| crystal | space group | case | method | result | experiment |
|---|---|---|---|---|---|
| ordered Mg₀.₇₅Zn₀.₂₅Se | R3̄m, rhombohedral | Br-for-Se substitution (BrSe) (next to 3 Mg and 3 Zn), dopant: Br, 6.25% | PBEsol | lattice constant a 3.844 Å; lattice parameter c 37.51 Å; average distance from the dopant site to its 6 nearest neighbors 2.846 Å; relative change in volume per atom 1.218 % | - |
| Zr₂CN | P4/mmm, tetragonal | Hf-for-Zr substitution (HfZr) (next to 6 C), dopant: Hf, 8.33% | PBE | lattice constant a 3.284 Å; lattice parameter c 13.98 Å; average distance from the dopant site to its 6 nearest neighbors 2.337 Å; relative change in volume per atom -0.330 % | - |
| MoReS₃Se | Pm, monoclinic | - | PBE+D3(BJ) | lattice constant a 5.487 Å; b-axis lattice constant 3.135 Å; lattice parameter c 12.30 Å; β (conventional cell) 90.54 deg | - |
| Zr₄NbN₅ | C2/m, monoclinic | O-for-N substitution (ON) (next to 6 Zr), dopant: O, 6.67% | r2SCAN | lattice constant a 10.71 Å; b-axis lattice constant 3.221 Å; lattice parameter c 7.896 Å; average distance from the dopant site to its 6 nearest neighbors 2.381 Å; relative change in volume per atom 0.222 % | - |
| ordered In₀.₅Al₀.₅N | Cm, monoclinic | - | PBE | lattice constant a 12.23 Å; b-axis lattice constant 3.334 Å; lattice parameter c 5.827 Å; mass per unit volume 5.362 g/cm³; mean nearest-neighbour (NN) spacing 1.974 Å; average bond length from In to its 4 closest atoms 2.154 Å | - |
| CuInPI | I212121 | Zn substituting for Cu, 25% Zn | PBE | lattice constant a 5.892 Å; b-axis lattice constant 6.161 Å; lattice parameter c 12.77 Å; average distance from the dopant site to its 2 nearest neighbors 2.341 Å; relative change in volume per atom 3.058 % | - |
| CsCl-type CoFe | - | Ru-for-Co substitution (RuCo), dopant: Ru, 25% | PBE | lattice constant a 2.887 Å; average distance from the dopant site to its 8 nearest neighbors 2.501 Å; relative change in volume per atom 4.887 % | - |
| Bi2Sb2STe5 | Cm | - | PBEsol | lattice constant a 20.20 Å; b-axis lattice constant 4.256 Å; lattice parameter c 7.355 Å; mass per unit volume 7.049 g/cm³; mean nearest-neighbour (NN) spacing 2.931 Å; β (conventional cell) 97.15 deg | - |
| MgP₂Mo₂O₁₀ | P1, triclinic | - | PBE | lattice constant a 5.346 Å; b-axis lattice constant 5.531 Å; lattice parameter c 7.310 Å | - |
| ordered CdSe₀.₅Te₀.₅ | P3m1, trigonal | Cl-for-Se substitution (ClSe), substituted fraction x = 1/9 | PBEsol | lattice constant a 4.480 Å; lattice parameter c 7.262 Å; average distance from the dopant site to its 4 nearest neighbors 2.847 Å; relative change in volume per atom 1.224 % | - |
| WHfSTe3 | P3m1 | In substituting for Hf, 1 in 4 | rev-vdW-DF2 | lattice constant a 3.608 Å; lattice parameter c 13.74 Å; average distance from the dopant site to its 3 nearest neighbors 2.685 Å; relative change in volume per atom 0.918 % | - |
| full-Heusler MnFe₂Si | - | - | LDA | lattice constant a 5.469 Å; mass per unit volume 7.905 g/cm³; mean nearest-neighbour (NN) spacing 2.368 Å; separation of the closest pair of atoms 2.368 Å | a = 5.685 Å (polycrystal, 295 K, X-ray diffraction) |
| ordered In₀.₅Ga₀.₅S₀.₅Se₀.₅ | P3m1, trigonal | - | PBE+D3(BJ) | lattice constant a 3.814 Å; lattice parameter c 16.18 Å | - |
| ZrNi | - | (010)-oriented film, with a thickness of about 15 Å | PBEsol | lattice constant a 3.259 Å; b-axis lattice constant 4.020 Å; mean nearest-neighbour (NN) spacing 2.607 Å; vertical distance between the top and bottom atoms 12.48 Å | - |
| Mo3ReS8 | Pmm2 | Br substituting for S (site 1 of 4), 3.12% Br | PBE+D3(BJ) | lattice constant a 3.131 Å; b-axis lattice constant 12.13 Å; lattice parameter c 5.456 Å; average distance from the dopant site to its 3 nearest neighbors 2.599 Å; relative change in volume per atom 0.564 % | - |
| gamma-indium(II) selenide | - | Pb-for-In substitution (PbIn) (site 1 of 2), substituted fraction x = 1/14 | r2SCAN+D3(BJ) | lattice constant a 4.047 Å; average distance from the dopant site to its 4 nearest neighbors 2.868 Å; relative change in volume per atom 0.998 % | - |
| zinc-blende aluminium arsenide | F4̄3m, cubic | S-for-As substitution (SAs), substituted fraction x = 1/16 | PBE | lattice constant a 5.718 Å; average distance from the dopant site to its 4 nearest neighbors 2.484 Å; relative change in volume per atom -0.920 % | - |
| NaLiAg2Cl4 | Pmm2 | Cd substituting for Li, 1 in 4 | PBEsol | lattice constant a 3.906 Å; b-axis lattice constant 5.446 Å; lattice parameter c 7.679 Å; average distance from the dopant site to its 6 nearest neighbors 2.854 Å; relative change in volume per atom 2.783 % | - |
| Hg₃Zn₃S₅Se | P3m1, trigonal | In-for-Zn substitution (InZn) (site 3 of 3), substituted fraction x = 1/9 | PBEsol | lattice constant a 4.017 Å; lattice parameter c 19.99 Å; average distance from the dopant site to its 4 nearest neighbors 2.596 Å; relative change in volume per atom 2.388 % | - |
| ordered Cd₀.₅Zn₀.₅S₀.₅Se₀.₅ | P3m1, trigonal | - | PBEsol | lattice constant a 4.009 Å; lattice parameter c 6.716 Å | - |
| YScGaN3 | P3m1 | Ca substituting for Sc, 1 in 4 | PBEsol | lattice constant a 3.255 Å; lattice parameter c 7.739 Å; average distance from the dopant site to its 6 nearest neighbors 2.360 Å; relative change in volume per atom 2.224 % | - |
| ordered Sn₀.₂₅Si₀.₇₅ | P3m1, trigonal | Ga-for-Sn substitution (GaSn), substituted fraction x = 1/9 | r2SCAN | lattice constant a 3.995 Å; lattice parameter c 6.683 Å; relative change in volume per atom -1.579 % | - |
| cubic SrTiO3 | Pm-3m | Ni substituting for Ti, 1 in 7 | r2SCAN | lattice constant a 3.890 Å; average distance from the dopant site to its 6 nearest neighbors 1.897 Å; relative change in volume per atom -1.777 % | - |
| orthorhombic GeS | Pnma | - | rev-vdW-DF2 | lattice constant a 10.60 Å; b-axis lattice constant 3.688 Å; lattice parameter c 4.270 Å; mass per unit volume 4.168 g/cm³; mean nearest-neighbour (NN) spacing 2.457 Å; mean spacing of neighbouring layers 5.297 Å | a = 10.44, b = 3.65, c = 4.3 Å (diffraction, on the paper's own axes), density = 4.2 g/cm³ (orthorhombic, B16 type) |